Calculated properties

compound & space group & system & method & volume [Å³/atom] & experimental value \\
\hline
fcc Co & - & - & vdW-DF-cx & 10.5 & volume = 11.13 Å³/atom (diffraction) \\
Pd6GeSi2 & P-6 & at 6 GPa & SevenNet-0 (machine-learned potential) & 14.4 & - \\
AuInTe2 & P3m1 & - & AM05 & 33.2 & - \\
wurtzite SiC & - & -0.5% biaxial strain in the (0001) plane & DFT (PBE) & 10.4 & unstrained SiC (P63mc): volume = 10.34 Å³/atom (diffraction) \\